compound  space group  case  functional  remark  result  experiment
LaTe  Fm-3m, no. 225  keeping the InTe lattice  r2SCAN  -  electronic DOS in a window of about ±0.2 eV centered on the Fermi energy 0.587 states/eV per atom; average band velocity magnitude at E_F 7.463 10⁵ m/s; Drude plasma energy ħω_p averaged over directions 5.512 eV; mean ρ_0 × λ over crystal directions 12.94 10⁻¹⁶ Ω m²  -
rock-salt RbI  -  -  rev-vdW-DF2  -  average volume per atom 49 Å^3/atom  volume = 49.47 Å³/atom (diffraction)
MgMoN2  P63/mmc  -1% biaxial strain in the (0001) plane  HSE06@PBE  -  calculated minimum direct band gap 2.398 eV  -
GaAl2Sb2As  I-4m2  -  PBEsol  without LO-TO splitting  maximum zone-center phonon frequency (no LO-TO splitting) 344 cm^-1  -